First-principles data

r2SCAN predicts that tetragonal TaWN2 in P4/mmm has a volumetric mass density of 15.59 g/cm^3, an average nearest-neighbor distance of 2.185 Å, a lattice parameter a of 3.094 Å, a c lattice constant of 4.371 Å and a ⟨d_NN⟩ (W site, 6-fold coordination) of 2.187 Å.
PBEsol predicts that trigonal ScLuO3 in P3m1 has a total (electronic + ionic) dielectric constant of 21.
PET-MAD-S 1.6 (machine-learned potential) predicts that rhombohedral SrZrPt2Bi2 in R3m has a C44 of 28.13 GPa.
In experiments on ZrTiO4 (Pbcn), the refractive index is 2.2 (film, at 500 nm). PBEsol+D3(BJ)-ATM predicts that ZrTiO4 in I-4m2 has a lowest Γ-point phonon frequency excluding acoustic modes (imaginary reported as negative) of -126.4 cm⁻¹, a mean electronic dielectric constant ε_∞ of 5.572, a long-wavelength refractive index n_∞ averaged over polarisation directions of 2.361 and a linear birefringence (e-ray index minus o-ray index) of -0.154.
rev-vdW-DF2 predicts that hexagonal ordered W0.5Mo0.5PBr in P-6m2 (under 0.5 GPa pressure) has a cell volume per atom of 19 Å³/atom.
CHGNet 0.3.0+D3(BJ) (machine-learned potential) gives monoclinic HfGeTi2O8 in P2 (+1.2% isotropic strain within the (001) plane) a cell volume per atom of 12 Å³/atom.
As measured, SnO2 (Pbcn) has a band gap of 3.74 eV (film, optical transmission). PBEsol predicts that alpha-PbO2-type SnO2 in Pbcn has a calculated E_gap of 1.3 eV.
PBE gives orthorhombic IrMoO4 in Cmmm (remark: not the ground state) an E_form of -1.3 eV per atom.
As measured, VC (Fm-3m) has a volume of 9.14 Å³/atom (diffraction). BLYP predicts that hexagonal vanadium carbide in P63/mmc has a cell volume per atom of 11 Å³/atom.
MACE-MPA-0 (machine-learned potential) gives trigonal IrCo2 in P-3m1 (remark: not the ground state) a cell volume per atom of 12 Å³/atom.
In the lab, InP (F-43m) shows a volume of 25.41 Å³/atom (diffraction). GFN1-xTB (tight binding) predicts that rock-salt indium phosphide has a cell volume per atom of 20 Å³/atom.
PBE+U gives rhombohedral Cr6MoO12 in R-3 an E_form of -2.2 eV per atom.
LDA predicts that Y2GeSnO7 in Cm has a calculated smallest valence-to-conduction band gap at the same k-point of 3.227 eV.
SevenNet-0 (machine-learned potential) gives rhombohedral InAlO3 in R3c a C44 of 71.94 GPa.
PBEsol predicts that orthorhombic magnesium selenate in Cmcm has a cell volume per atom of 12 Å³/atom.
PBEsol gives cubic LiRhAl2 in Fm-3m a bulk modulus of 129 GPa.